* BAl2P2As [Imm2]: PBEsol energy of formation -0.24 eV per atom
* IrPtGeSi [Pm]: PBE energy of formation -0.53 eV per atom
* PbBi2Ba [P4/mmm]: r2SCAN+rVV10 energy of formation -0.55 eV per atom
* ordered Ga0.5Al0.5Sb [R3m]: PBE+D3 (remark: doubtful: it includes the strain energy of another functional's geometry) energy of formation -0.16 eV per atom
* WMoS2Se2 [P-6m2]: PBEsol (remark: doubtful: it includes the strain energy of another functional's geometry) energy of formation -0.76 eV per atom
* Sn3La5 [P63/mcm]: PBE energy of formation -0.70 eV per atom
* TaBiCa2O6 [I4/m]: LDA (remark: doubtful: it includes the strain energy of another functional's geometry) energy of formation -2.80 eV per atom
* GaIn5N6 [P31m]: PBEsol (remark: doubtful: it includes the strain energy of another functional's geometry) energy of formation -0.22 eV per atom
* NbVS4 [Cmmm]: PBEsol energy of formation -0.89 eV per atom
* MoC2 [P6222]: r²SCAN energy of formation 1.24 eV per atom
* NiPtPdMn [Pmmm]: PBE energy of formation -0.24 eV per atom
* C15b Ni5Zr: PBEsol energy of formation -0.34 eV per atom [experimental value: formation enthalpy = -0.3625 eV/atom (powder, calorimetry)]
* ordered InP0.75As0.25 [Pm]: LDA (remark: doubtful: it includes the strain energy of another functional's geometry) energy of formation -0.19 eV per atom
* Al2InSc2N5 [Immm]: r²SCAN energy of formation -1.29 eV per atom
* TiZrSiGe [Pmm2]: r²SCAN (remark: doubtful: it includes the strain energy of another functional's geometry) energy of formation -0.51 eV per atom
* LaVS4 [P2/m]: r2SCAN+D3(BJ)-ATM (remark: doubtful: it includes the strain energy of another functional's geometry) energy of formation -1.44 eV per atom
* AlGaY2O6 [Cm]: PBEsol energy of formation -2.94 eV per atom
* NbYO4 [P-4m2]: PBE energy of formation -2.96 eV per atom
* Ru7Nb5TaTi [Amm2]: PET-OMat-S (machine-learned potential) energy of formation -0.28 eV per atom
* Cu3Au-type PtNi3: PW91 energy of formation -0.06 eV per atom
* VTiZr2Si8 [P2]: PBE (remark: doubtful: it includes the strain energy of another functional's geometry) energy of formation -0.49 eV per atom
* ScYBN3 [P3m1]: PBEsol energy of formation -0.71 eV per atom
* SnTiS4, freestanding sheet: RPBE (remark: doubtful: it includes the strain energy of another functional's geometry) energy of formation -0.70 eV per atom
* MoHfS3Te [P3m1]: LDA energy of formation -0.98 eV per atom
* Ag2SrGe2 [I4/mmm]: r²SCAN energy of formation -0.37 eV per atom
* ordered CdS0.75Te0.25 [P3m1]: AM05 (remark: doubtful: it includes the strain energy of another functional's geometry) energy of formation -0.52 eV per atom
* YInTeSe [Ima2]: r²SCAN energy of formation -1.11 eV per atom
* YAl5N6 [P4/mmm]: r²SCAN energy of formation -1.33 eV per atom
* ordered Sc0.8Al0.2N [I4/mmm]: PBE+rVV10L (remark: doubtful: it includes the strain energy of another functional's geometry) energy of formation -1.80 eV per atom
* Hf2Zr2C3N [R3m]: PBEsol (remark: doubtful: it includes the strain energy of another functional's geometry) energy of formation -1.26 eV per atom
* NiIr2PtSi4 [Pm]: PBE energy of formation -0.66 eV per atom
* TlAu2Y [Fm-3m]: MACE-MPA-0 (machine-learned potential) energy of formation -0.57 eV per atom